Calculated properties

crystal & space group & system & measured & method & remark & result \\
\hline
beta-BeO & - & +3% biaxial strain in the (100) plane, other dimensions held & - & PET-MAD-S 1.6+D3(BJ) (machine-learned potential) & - & energy relative to the unstrained cell 19.37 meV/atom; mean in-plane stress, positive in tension 13.96 GPa \\
palmierite-type Ba$_3$V$_2$O$_8$ & - & - & - & GGA-PBEsol & doubtful & electron effective mass 1.89 m_e \\
WRuCo & P63/mmc & - & - & HSE & doubtful: it includes the strain energy of another functional's geometry & formation energy 0.2 eV/atom \\
Mg2HfZrN4 & P2/m & - & - & GLLB-SC & doubtful & electron effective mass 0.42 m_e \\
Au$_4$Ga$_3$Pb$_3$ & #156 & - & - & WC & - & density of states within about 0.2 eV of the Fermi level 0.347 states/eV per atom \\
SbNO$_2$F$_6$ & #65 & at 8 GPa & - & r²SCAN+D3(BJ) & - & onset of strong absorption (10 per μm) 5.036 eV; reflectance at 589 nm 6.013 %; refractive index at 589 nm 1.650; extinction coefficient at 589 nm 0.000; refractive index at 193 nm 1.703; extinction coefficient at 193 nm 0.227 \\
MnAu$_4$Cd$_3$ & #139 & on the lattice of MnAu4Zn3 & - & GGA-PBEsol & - & computed band gap 0.0 eV \\
C2H7N3O2 & P-1 & at 1 GPa & C2H7N3O2 (P-1) at ambient pressure: volume = 7.98 Å³/atom (293 K, diffraction) & PET-OMat-S+D3(BJ) (machine-learned potential) & - & volume 8 Å³/atom \\
C$_4$Te$_6$ & #14 & - & - & rVV10 & - & electron effective mass 0.64 m_e \\
ordered TiCoSi$_{0.5}$Ge$_{0.5}$ & #11 & at 8 GPa & - & HSE & - & density of states within about 0.4 eV of the Fermi level 0.461 states/eV per atom \\
GdNbO4 & C2/c & -1% uniaxial strain along [010] & - & r²SCAN & - & hole mass (harmonic mean over directions) 1.670 m_e; largest spin moment on one atom 6.934 μB; energy relative to the unstrained cell 0.739 meV/atom; uniaxial stress, positive in tension -1.877 GPa \\
FeRhAl$_2$ & #123 & - & - & RPA@PBEsol & doubtful: it includes the strain energy of another functional's geometry & formation energy -0.7 eV/atom \\
Sr$_2$Ca$_2$Mg$_2$P$_2$BiSb & #8 & - & - & GGA-PBEsol & - & computed smallest direct gap 0.781 eV \\
CH$_3$F$_2$NOS & #2 & at 0.5 GPa & - & DD-r²SCANH & - & computed band gap 9.6 eV \\
TiVCr2N4 & Pm & - & - & OFR2 & doubtful & density of states within about 0.4 eV of the Fermi level 0.393 states/eV per atom; spin polarisation near the Fermi level -32.86 %; largest spin moment on one atom 2.518 μB \\
In$_3$Ga$_4$NAs$_6$ & #160 & - & - & vdW-DF-C09 & - & density of states within about 0.4 eV of the Fermi level 0.098 states/eV per atom \\